DFT results

Crystal & Symmetry & Case & Functional & Remark & Result & experiment \\
\hline
zinc blende gallium mononitride & - & - & DFT (LDA) & - & VRH Poisson's ratio 0.267; Vickers hardness (empirical model) 16.90 GPa; longitudinal acoustic velocity (polycrystalline average) 7.491 km/s; transverse wave speed cT in a polycrystalline solid 4.226 km/s; elastic Debye temperature θD 627.5 K & Knoop hardness 1830 kgf/mm² (zincblende); GaN (P63mc): Poisson's ratio 0.183 (298 K), transverse speed of sound 4.44 km/s (from the single-crystal elastic constants); GaN (wurtzite, P63mc): longitudinal speed of sound 8 km/s, Debye temperature 600 K \\
monoclinic In5BN6 & Cm, no. 8 & - & DFT-PBE & - & formation enthalpy 0.12 eV/atom & - \\
tetragonal B2AsSb & P-4m2, no. 115 & +2% (001) biaxial strain, out-of-plane dimension fixed & DFT (LDA) & - & lowest Γ-point phonon frequency excluding acoustic modes (imaginary reported as negative) 155.7 cm-1 & - \\
monoclinic AgMgHBr2 & P2/m, no. 10 & - & PW91 & doubtful & CBM effective mass 0.42 m0 & - \\